Calculated properties

Task: estimate the DFT (PBE) result for VWN2 [Imm2] (+0.8% uniaxial strain along [001]).
Answer: a-axis lattice constant 2.824 Å, unit-cell parameter b 5.515 Å, unit cell dimension c 4.919 Å, D_calc 11.39 g/cm³, average nearest-neighbor distance 2.132 Å and shortest V–neighbor distance in the first coordination shell 2.131 Å

Q: What does LAK give for Fe4InAlB4 [Cmmm] (remark: not the ground state; doubtful: it includes the strain energy of another functional's geometry)?
A: The formation energy is 0.05 eV atom⁻¹.

As measured, GeO2 (P42/mnm) has a volume of 9.26 Å³/atom (diffraction).
Q: What does DFT (PBE) give for GeO2 [C222_1]?
A: The V/N is 17.0 Å3/atom.

Task: estimate the DFT (PBEsol) result for Pd2AuIn [Fm-3m] (under 10 GPa pressure).
Answer: electronic DOS in a window of about ±0.2 eV centered on the Fermi energy 0.362 states/eV per atom and average vF 9.349 10⁵ m/s